Computed values

the CoO4V(100) surface (No. 12) (t_film = 11.0 Å) was studied in BEEF-vdW, where its conduction band minimum below the vacuum level equals 7.6 eV.
Within r2SCAN meta-GGA, the point defect Sb_Sn (site 4 of 4) in Au2InSn3 (No. 187) (substitution level 1/18) is found to have a length of lattice vector a of 4.383 Å, a unit-cell edge length c of 18.03 Å, an average of the 6 shortest interatomic distances from the doping site of 2.917 Å and a lattice volume change on a per-atom basis of 0.059 %.
the AgAlZr(110) surface (No. 63) (t_film = 9.1 Å) was studied in DFT-LDA, where its calculated energy gap equals 0.0 eV.
Within HSE06 hybrid DFT, the point defect Se_O (next to 2 Si) in K2NiF4-type Ca2O4Si (No. 139) (substitution level 1/20) is found to have a calculated widest band gap in the vicinity of the Fermi level of 5.243 eV and a calculated highest occupied to lowest unoccupied eigenvalue gap of 5.243 eV.
In4BiSb3 (P-43m) was studied in r2SCAN meta-GGA, where its ΔH_mix relative to InSb (F-43m) and InBi (F-43m) equals 3.831 meV/atom.
Within HSE06 hybrid DFT, the AgSrTe3V(010) surface (No. 11) (t_film = 4.2 Å) is found to have a largest atomic spin magnetic moment of 2.105 μB.
Na substituting for Li in Cs2LiTlCl6 (Fm-3m) (1 in 4) was studied in SG4, where its ΔE_sub equals 0.0 eV.
Within PET-OMat-S (machine-learned potential), the Ru2Y(10-10) surface (No. 194) (t_film = 9.0 Å) is found to have a surface energy σ of 1.6 J m-2.
Pt substituting for V in L10 VIr (P4/mmm) (1 in 16) was studied in r2SCAN meta-GGA, where its ΔE_sub equals 0.2 eV.
the AsGa4N2P(010) surface (No. 8) (t_film = 7.1 Å) was studied in r2SCAN+D4, where its ionisation energy equals 5.3 eV.
Within r2SCAN meta-GGA, the Mo2NbW3(110) surface (No. 123) (t_film = 8.9 Å) is found to have a vacuum work function of 4.7 eV.
Within HSE06 hybrid DFT, a free-standing 2D crystal of I2Mg2Se is found to have a conduction band minimum below the vacuum level of 3.3 eV.
The point defect Na_Lu in M'-LuO4Ta (substitution level 1/4) was studied in r2SCAN meta-GGA, where its ΔE_sub equals 9.8 eV.
the Gd2Ge2O7(110) surface (No. 12) (t_film = 16.6 Å) was studied in r2SCAN meta-GGA (remark: doubtful: it includes the strain energy of another functional's geometry), where its surface energy σ equals 1.0 J m-2.
Within DFT (PBEsol), the neutral point defect V_Si in CoSi2Ti2 (No. 127) (relative to the pure elements, supercell of 30 atoms) is found to have a ΔE_f of 3.6 eV.
Within DFT (PBEsol), the (11-20) surface of Ti2Co2NiSi4 (P-3m1) (3.8 Å film) is found to have a surface energy σ of 1.9 J m-2.
A sheet of AuGaBrI3 (P1) (1 layer) was studied in HSEsol, where its calculated minimum direct band gap equals 3.370 eV.
Within PBEsol+DMFT, Ru3Ti4W (No. 123) is found to have a largest persistent d-electron local moment in the paramagnet of 0.049 μB and a largest instantaneous d-shell moment m_inst of 1.579 μB.
The point defect Co_Sn in ilmenite-type O3SnZn (substitution level 1/8) was studied in r2SCAN+rVV10, where its calculated widest band gap in the vicinity of the Fermi level equals 1.154 eV and its calculated highest occupied to lowest unoccupied eigenvalue gap equals 0.813 eV. When undoped O3SnZn (R-3) is measured, the optical gap is 3.7 eV (at an unstated temperature, by optical absorption).
Within PBEsol+DMFT, AlCoHgRh (No. 216) is found to have a largest persistent d-electron local moment in the paramagnet of 0.489 μB, a largest instantaneous d-shell moment m_inst of 1.462 μB and a quasiparticle mass renormalisation of 1.824.
Within EAM (force field), the Pd3W(100) surface (No. 59) (t_film = 4.5 Å) is found to have a surface energy σ of 1.4 J m-2.
The neutral point defect V_Mn in AlMn3Sc2 (No. 166) (calculated in a cell of 24 atoms) was studied in HSE06 hybrid DFT, where its average DOS within approximately ±0.4 eV of the Fermi level equals 0.574 states/eV per atom.
A neutral Cl vacancy in RbBrCl2 (R-3m) (48-atom cell, from the pure elements) was studied in mBEEF (remark: doubtful: it includes the strain energy of another functional's geometry), where its ΔE_f equals 1.3 eV.
Br4RbSTa (No. 5) was studied in r2SCAN+D3(BJ), where its calculated widest band gap in the vicinity of the Fermi level equals 2.296 eV and its calculated highest occupied to lowest unoccupied eigenvalue gap equals 2.296 eV.